Formula & Space group & System & Functional & Result & experiment \\
\hline
CuZn₂AlTe₄ & I4̄2m & - & derived from AMSET without the carriers' screening of phonons (r2SCAN's bands fitted to HSE06's, with spin-orbit coupling), and from the phonons' Boltzmann equation (r2SCAN) & maximum p-type thermoelectric figure of merit at 900 K (κL scaled from 300 K) 0.48 & - \\
MgHf3N4 & Pm-3m & - & DFT-r2SCAN & 633 nm reflectivity contrast between light polarizations 0 points & - \\
thallous borohydride & P4₂/nmc & - & r2SCAN0 & computed energy gap 5.43 eV & - \\
scheelite-type sodium yttrium double molybdate & I4̄ & - & r2SCAN+rVV10, without spin-orbit coupling, over all directions & effective mass of electrons 2.64 m_e & - \\
olivine-type Ca₂GeS₄ & - & - & r2SCAN+rVV10 & formation energy -1.61 eV/atom & - \\
SrLa₂Cu₆ & P6/mmm & - & DFT-r2SCAN & volume 21.1 Å3/atom & - \\
LaScTeO₆ & P3̄1c & - & DFT-r2SCAN & ρ 5.33 g/cm³; energy relative to the most stable decomposition products 7 meV atom⁻¹; E_coh 5.74 eV/atom & - \\
CdZnSi₂As₄ & I4̄ & - & DFT-HSE06 & computed energy gap 1.76 eV & - \\
LiTi₃O₆ & C2/m & - & DFT-r2SCAN & bulk modulus B0 147 GPa & - \\
ScHf2Sb & P42/mmc & - & DFT-PBEsol & ρ 10.33 g/cm³; energy relative to the most stable decomposition products 208 meV atom⁻¹; electronic density of states at the Fermi level N(EF) 0.96 per eV per atom & - \\
Sc₂S & Pnma & - & DFT-r2SCAN & volume 18.8 Å3/atom & - \\
Ca₄ZnO₅ & C2/m & - & DFT-HSE06 & volume 12.9 Å3/atom & - \\
TaNb₄Ge₃(211) slab & I4/mcm & - & DFT-r2SCAN & γ_surf 2.10 J/m2 & - \\
HoAgS₂ & P4₃2₁2 & - & r2SCANh & εs 17.5 & - \\
Mg₂HgTe₃ & Cc & - & PBEsol, with HSE06's band energies & percentage of n-type resistivity due to acoustic-phonon scattering, rounded to the nearest 5% 0.00 %; electron momentum relaxation time 44 fs; μe (best axis, full e–ph matrix elements) 480 cm²/(V s); magnitude of the Seebeck coefficient at an electron concentration of 10¹⁸ cm⁻³ in that model 250 μV K⁻¹; n-type density-of-states effective mass from HSE06 bands 0.16 m_e; electron weighted mobility μw (mobility × DOS mass^(3/2)) 29 cm²/(V s) & - \\
CaLa₂Ru₆P₆ & Immm & - & r2SCAN with the coupling to phonons & linear specific heat coefficient γel (r2SCAN, incl. any SOC correction) 23.36 mJ/(mol K²) & - \\
orthorhombic strontium cerium oxide & - & - & PBEsol, of the electrons alone, at long wavelengths & refractive index 2.289; Δn 0.023 & - \\
La₃Te₂S & P3̄m1 & - & r2SCAN+rVV10 & total magnetic moment per atom 0.00 μ_B/atom & - \\
Mg3BiSb & P3m1 & - & DFT-r2SCAN & formation energy -0.40 eV/atom & - \\
Sc₂Ti₂N₃ & C2/m & - & DFT-r2SCAN & volume 12.0 Å3/atom & - \\
Sr4BiO7 & P21 & - & DFT-r2SCAN & volume 16.2 Å3/atom & - \\
Fe₅Ge(011̄2) slab & P3̄m1 & - & DFT-r2SCAN & WF 4.67 eV & - \\
Ba₃Mn₂RuO₉ & C2/m & - & r2SCAN+U & formation energy -2.39 eV/atom & - \\
Au₄Si & I4̄2m & - & DFT-r2SCAN & bulk modulus B0 123 GPa & - \\
Sr₆CdHf(BO₃)₆ & R3̄ & - & HSE06, on the structure from r2SCANh & high-frequency dielectric constant (HSE06) 3.01 & - \\
strontium digermanide & Pnma & - & r2SCAN+rVV10 & total magnetic moment per atom 0.00 μ_B/atom & - \\
diindium sulfide & P3̄m1 & - & anisotropic Eliashberg theory in PBEsol & anisotropic Eliashberg Tc 5.3 K & - \\
B20 manganese silicide & - & - & r2SCAN+rVV10 & bulk modulus B0 194 GPa & bulk modulus = 167 GPa (X-ray diffraction in a diamond anvil cell) \\
LiLa₄CuO₈ & Cmmm & - & DFT-HSE06 & total magnetic moment per atom 0.00 μ_B/atom & - \\
AgCdAlTe₃ & Cc & - & r2SCANh & formation energy -0.51 eV/atom & - \\
Zr₃SiO₈ & I4̄2m & - & DFT-HSE06 & computed Eg^dir 5.89 eV; computed band-gap energy (incl. SOC) 5.66 eV & - \\
AgMg₂InTe₄ & I4̄2m & temperature: 300 & DFT-r2SCAN & lattice thermal conductivity κL in the c direction at 300 K from the phonon BTE with the r2SCAN functional 2.66 W/mK & - \\